Computed values

Crystal	Space group	measured	Method	Remark	Result
platinum	Fm-3m, #225	shear modulus = 61 GPa (fcc, commercial purity), Young's modulus = 170 GPa (fcc, 293 K), Poisson's ratio = 0.39 (298 K, annealed), C11 = 347 GPa (fcc), C12 = 250.7 GPa (fcc, 298 K)	r²SCAN+D4	-	isotropic shear modulus 53.3 GPa; isotropic Young's modulus 150 GPa; isotropic Poisson's ratio 0.411; elastic constant C11 342 GPa; elastic constant C12 250 GPa; elastic constant C13 250 GPa
cubic trivanadium silicide	-	volume = 13.03 Å³/atom (diffraction)	vdW-DF-cx	-	volume 12.6 Å³/atom
mercuric sulfate	Pmn2₁, #31	volume = 12.59 Å³/atom (diffraction)	r²SCAN0	-	volume 12.6 Å³/atom
orthorhombic barium iodide	Pnma, #62	a = 8.922, b = 5.304, c = 10.695 Å (quoted from Brackett et al., on the paper's own axes)	RPBE	it relaxed far from the starting structure	lattice constant a 9.094 Å; lattice constant b 5.678 Å; lattice constant c 11.508 Å